Computed values

1. InTiTaO6 (space group Pc): AMSET (r²SCAN's bands fitted to HSE06's, with spin-orbit coupling) POP share of the total hole scattering rate at 300 K (pure crystal) 86 %
2. cubic PdBiS (space group P2_13, #198): r²SCAN mean atomic volume 21.3 Å^3/atom
3. hexagonal Co6MgP4 (space group P-6m2, #187): r²SCAN mean atomic volume 11.2 Å^3/atom; vs measured: volume = 11.62 Å³/atom (diffraction)
4. MgNi3B (space group Pm-3m): PET-OMat, Reuss's bound at 300 K (on a structure that the potential relaxed and DFT didn't) MLIP-predicted bulk modulus (Reuss average) at 300 K 147 GPa